DFT results

- L10 NiFe [#123]: DFT-r2SCAN net magnetization 1.77 Bohr magnetons per atom; vs experiment: Fe0.5Ni0.5 (alloy, Fm-3m): saturation moment per atom 1.69 μB (experimental value quoted from Swartzendruber et al.)
- monoclinic Rb$_2$LaBiS$_4$ [#10], P = 4 GPa: DSH calculated lowest direct band-gap energy E$_{dir}$ 3.466 eV
- tetragonal CdHg$_2$Zn$_2$S$_5$ [#119], constrained to the CdHg$_2$Zn$_2$Se$_5$ lattice: DSH calculated lowest direct band-gap energy E$_{dir}$ 1.492 eV
- wurtzite GaAs [#186]: Tersoff (force field) wavenumber of the lowest-lying optical phonon at the Brillouin zone centre (negative if imaginary) 95.74 1/cm
- tetragonal ordered Sn$_{0.25}$Si$_{0.25}$Ge$_{0.5}$ [#115], (001) biaxial strain, ε$_∥$ = -2.25%, ε$_⊥$ = 0: DFT (LDA) (remark: doubtful: the gap is so narrow that the bands may be crossed or inverted) calculated band gap E$_g$ 0.02 eV
- BaMgAg2 [R-3m]: AM05 volume 27.7 Å^3/atom
- tetragonal ordered Hf$_{0.5}$Ti$_{0.5}$Au [#99], -1.5% equibiaxial strain in (001): DFT (LDA) electronic DOS in a window of about ±0.2 eV centered on the Fermi energy 0.528 states/eV per atom, average Fermi velocity 4.425 10⁵ m/s, strain energy 4.724 meV/atom, mean in-plane normal stress in the tension-positive convention -3.136 GPa
- monoclinic Co$_2$NiIn$_3$ [#12]: PET-OMat-S (machine-learned potential) Hill-averaged shear modulus G$_H$ 24.93 GPa, isotropic Young's modulus in the Voigt–Reuss–Hill (VRH) scheme 69.06 GPa, Poisson's ratio from the Hill-averaged bulk and shear moduli 0.385, longitudinal sound speed in the polycrystalline material 3.850 km/s, transverse sound velocity v$_t$ of the polycrystalline aggregate 1.664 km/s, Debye characteristic temperature from elastic data 222.1 K
- In2Ga2BSb5 [I-4m2]: WC electronic DOS in a window of about ±0.2 eV centered on the Fermi energy 0.077 states/eV per atom
- orthorhombic Sr$_4$SiGeO$_8$ [#22]: DFT-HSE06 transverse sound velocity v$_t$ of the polycrystalline aggregate 2.756 km/s, Debye characteristic temperature from elastic data 368.1 K
- trigonal InB$_5$P$_4$As$_2$ [#156]: PET-OMat-S (machine-learned potential) (remark: without LO-TO splitting) highest phonon wavenumber at q = 0 (without LO–TO splitting) 773 1/cm
- tetragonal InZnGaAl$_2$ [#107]: DFT-r2SCAN formation energy per atom 0.06 eV per atom
- Cd4ZnSe2Te3 [R3m], on the lattice of Hg4ZnSe2Te3: AM05+U calculated band gap E$_g$ 0.20 eV
- beta-TeO$_3$: PET-OMAD-S (machine-learned potential) lattice thermal conductivity at 300 K, averaged over x, y and z 43.47 W/(m K), lattice thermal conductivity perpendicular to the c axis at 300 K 37.67 W/(m K), c-axis component of the lattice thermal conductivity tensor at 300 K 55.08 W/(m K), average κ$_L$ at 300 K (isotopically pure) 45.15 W/(m K)
- orthorhombic MgCd$_2$Zn$_3$S$_6$ [#25]: DFT-PBEsol formation energy per atom -0.85 eV per atom
- rhombohedral NaNCO [#160]: DFT-PBEsol wavenumber of the lowest-lying optical phonon at the Brillouin zone centre (negative if imaginary) 116.8 1/cm
- rhombohedral SrPdBi$_2$O$_6$ [#146]: DFT-r2SCAN ε$_s$ 50.0
- rhombohedral ordered Mg$_{0.5}$Zn$_{0.5}$Se [#166]: SCAN+rVV10 calculated band gap E$_g$ 0.78 eV
- tetragonal Be$_2$SnPbSb$_4$ [#82]: SCAN calculated band gap E$_g$ 0.00 eV
- Rb2NaLiBr4 [P4mm]: DFT-HSE06 largest normal-mode wavenumber at the simulation cell's Brillouin-zone center 324.8 1/cm
- tetragonal BaMnSb [#129]: SevenNet-0 (machine-learned potential) (remark: not the ground state) Hill-averaged shear modulus G$_H$ 14.94 GPa, isotropic Young's modulus in the Voigt–Reuss–Hill (VRH) scheme 39.11 GPa, elastic stiffness c11 64.07 GPa, elastic stiffness c12 22.27 GPa, elastic stiffness c13 24.56 GPa, elastic stiffness c33 41.68 GPa
- trigonal TaNb$_2$SiC$_4$ [#156]: PET-OMat-S (machine-learned potential) K$_0$ 190 GPa
- monoclinic Sc$_4$SiO$_8$ [#12]: DD-r2SCANH calculated lowest direct band-gap energy E$_{dir}$ 6.532 eV
- hexagonal CoZn$_2$Al$_6$ [#189]: DFT (LDA) formation energy per atom -0.17 eV per atom